Calculated properties

Crystal	Space group	System	experiment	Functional	Volume per atom [A^3/atom]
Zr₄PtCu	P4/mmm	-	-	HISS	19.8
Tl₂HfBr₂I₄	C2/m	-	-	r²SCAN	38.6
Mg₃Rh₂Cu	P4/mmm	-	-	LDA	14.3
ScTiN	P3m1	-	-	r²SCAN	14.1
Au2CdSiS3Te	Cm	-	-	CAM-B3LYP	25.2
BaAgAl₃	I4mm	-	-	GGA-PBEsol	22.8
Ga₃AlNAs₃	Amm2	-	-	GFN1-xTB (tight binding)	20.5
CrAuSe4	P2/m	-	-	GGA-PBEsol	21.3
In₂TeS₄	C2/m	-	-	HSE06+D3	27.4
Ca₂ScNbO₆	R3̄	-	-	SevenNet-l3i5 (machine-learned potential)	12.8
defect chalcopyrite CdIn₂Te₄	-	at 4 GPa	CdIn2Te4 (I-4) at ambient pressure: volume = 34.10 Å³/atom (diffraction)	r²SCAN	32.4
B3 AlP	-	-	-	r²SCANh	20.4
B2Al4P5As	P3m1	+1.5% biaxial strain in the (0001) plane	-	r²SCAN	18.4
Y₂SbTe	C2/m	-	-	HISS	29.4
SrPd₂Al	P6₃/mmc	-	-	r²SCAN	22.0
RbGaBiH	P3m1	-	-	GGA-PBEsol	27.1